crystal & symmetry & method & result & lab value \\
\hline
AuInO₂ & P6₃/mmc, hexagonal & MACE-MPA-0 (machine-learned potential) & mean atomic volume 15.6 Å³/atom & - \\
zinc-blende boron monophosphide & F4̄3m, cubic & hybrid DFT (HSE06) & calculated Eg^dir 4.353 eV & BP (F-43m): smallest direct gap = 4.25 eV (film, photo- and electroreflectance) \\